Crystal  Symmetry  Case  Functional  Remark  Volume [Å³/atom]  measured
LuAg2GaS4  I-4  -  HSE06  -  24.0  -
tungstenite (tungsten disulfide)  P6_3/mmc  ε_[1-100] = -4.5%, uniaxial  GFN1-xTB (tight binding)  doubtful: it relaxed to a cell whose proportions differ from the given one's by over 8%  16.6  unstrained WS2 (P63/mmc): volume 17.68 Å³/atom (diffraction)
Ga2GeS  I-42d  -  HISS  -  21.8  -
CaWSe4  I4_1/a  -  GGA-PBEsol  -  26.8  -